Simulation summary

MgZnO$_{2}$ (space group P4/nmm, No. 129), uniaxial [100] strain of +3% by DFT-r2SCAN => c lattice constant 8.368 Å, calculated density 5.221 g cm⁻³, mean nearest-neighbor separation 2.081 Å, shortest center-to-vertex distance in the O coordination polyhedron 2.070 Å, d$_{max}$ from O to its first coordination shell 2.151 Å, average lateral strain -0.699 %
barium hexafluoronickelate(IV) (space group R-3m, No. 166), uniaxial [1-100] strain of -1% by DFT-r2SCAN => c lattice constant 6.977 Å, calculated density 4.802 g cm⁻³, mean nearest-neighbor separation 1.898 Å, shortest center-to-vertex distance in the F coordination polyhedron 1.775 Å, d$_{max}$ from F to its first coordination shell 1.776 Å, average lateral strain 0.262 %
Au$_{3}$Ag$_{3}$Al$_{2}$ (space group P-62m, No. 189) by DFT-r2SCAN (remark: doubtful: two programs disagree under PBEsol) => c lattice constant 2.892 Å
alpha-cristobalite SiO2 (space group P41212), +1% biaxial strain in the (100) plane by DFT-HSE06 => c lattice constant 7.170 Å, calculated density 2.140 g cm⁻³, mean nearest-neighbor separation 1.608 Å, shortest center-to-vertex distance in the Si coordination polyhedron 1.607 Å, d$_{max}$ from Si to its first coordination shell 1.609 Å [experiment: unstrained SiO2 (cristobalite, P41212): density = 2.26 g/cm³ (X-ray density, phase in fly ash sintered at 1200 C, X-ray diffraction); unstrained SiO2 (α-cristobalite, P41212): a = 4.973, c = 6.924 Å]
wurtzite gallium phosphide (space group P6$_{3}$mc, No. 186), +1.2% equibiaxial strain in (10-10) by DFT-r2SCAN => c lattice constant 6.412 Å, calculated density 4.060 g cm⁻³, mean nearest-neighbor separation 2.361 Å, shortest center-to-vertex distance in the P coordination polyhedron 2.361 Å, d$_{max}$ from P to its first coordination shell 2.390 Å, out-of-plane strain ε$_{⊥}$ for the (10-10) orientation -0.584 % [experiment: GaP (P63mc): a = 3.842, c = 6.335 Å (nanostructure, synchrotron X-ray diffraction); unstrained GaP (zinc blende, F-43m): density = 4.138 g/cm³]
CaBi2SnO6 (space group R3), +0.5% uniaxial strain along [11-20] by DFT-r2SCAN => c lattice constant 14.80 Å, calculated density 7.532 g cm⁻³, mean nearest-neighbor separation 2.136 Å, shortest center-to-vertex distance in the Bi coordination polyhedron 2.228 Å, d$_{max}$ from Bi to its first coordination shell 2.643 Å, average lateral strain -0.227 %
Cd3Hg2Se5 (space group I-4m2), +2% uniaxial strain along [100] by DFT-r2SCAN => c lattice constant 30.20 Å, calculated density 6.430 g cm⁻³, mean nearest-neighbor separation 2.665 Å, shortest center-to-vertex distance in the Hg coordination polyhedron 2.678 Å, d$_{max}$ from Hg to its first coordination shell 2.684 Å, average lateral strain -0.744 %
Ca$_{3}$MgCu$_{2}$ (space group P4/mmm, No. 123), +0.5% equibiaxial strain in (100) by DFT-r2SCAN => c lattice constant 11.95 Å, calculated density 2.980 g cm⁻³, mean nearest-neighbor separation 3.134 Å, shortest center-to-vertex distance in the Ca coordination polyhedron 3.049 Å, d$_{max}$ from Ca to its first coordination shell 3.088 Å